* Au8WTa [Cmmm, No. 65]: GGA-PBEsol (remark: without LO-TO splitting) highest zone-center phonon 172 cm-1
* NbSnHf2O8 [Cmm2, No. 35]: PET-OMat-S (machine-learned potential) (remark: without LO-TO splitting) highest zone-center phonon 741 cm-1
* Rb2SrCd2S4 [C2/m], +2% biaxial strain in the (001) plane, other dimensions held: r²SCAN (remark: without LO-TO splitting) highest zone-center phonon 287 cm-1
* marshite (CuI), at a pressure of 2 GPa: GGA-PBEsol (remark: without LO-TO splitting) highest zone-center phonon 162 cm-1 [measured: CuI (F-43m) at ambient pressure: highest zone-centre phonon 133 cm⁻¹ (single crystal, 80 K, Raman)]
* SnPd2Cu [Fm-3m]: HSE (remark: without LO-TO splitting) highest zone-center phonon 176 cm-1
* SnSb2Te4 [R-3m], -1.5% uniaxial strain along [1-100]: DFT-LDA (remark: without LO-TO splitting) highest zone-center phonon 167 cm-1 [measured: unstrained SnSb2Te4 (rhombohedral septuple-layer, R-3m): highest zone-centre phonon 162.4 cm⁻¹ (single crystal, 300 K, Raman)]
* In2Ga3As4Sb [Imm2, No. 44]: PET-MAD-S 1.6 (machine-learned potential) (remark: without LO-TO splitting) highest zone-center phonon 257 cm-1
* In2S2Se [Immm], on the lattice of Sc2S2Se: PET-MAD-S 1.6 (machine-learned potential) (remark: without LO-TO splitting) highest zone-center phonon 388 cm-1
* Ga3PdLa [I4mm, No. 107]: r²SCAN (remark: without LO-TO splitting) highest zone-center phonon 215 cm-1
* CdPb3Te4 [Cmmm, No. 65]: GGA-PBEsol (remark: without LO-TO splitting) highest zone-center phonon 114 cm-1
* ZnCd5SSe5 [R3, No. 146], (0001)-plane biaxial strain: -0.5%: HSE12s (remark: without LO-TO splitting) highest zone-center phonon 274 cm-1
* AlGa3P2Sb2 [Pmm2, No. 25]: MACE-MPA-0 (machine-learned potential) (remark: without LO-TO splitting) highest zone-center phonon 380 cm-1
* GaInBP3 [Imm2, No. 44]: r²SCAN (remark: without LO-TO splitting) highest zone-center phonon 634 cm-1
* TiSrF6 [Fm-3m, No. 225]: PET-MAD-S 1.6 (machine-learned potential) (remark: without LO-TO splitting) highest zone-center phonon 634 cm-1
* TlAt [Fm-3m, No. 225]: optB88-vdW (remark: without LO-TO splitting) highest zone-center phonon 46 cm-1
* CaSF [C2/m, No. 12], same cell size and shape as BaSF: GGA-PBEsol (remark: without LO-TO splitting) highest zone-center phonon 473 cm-1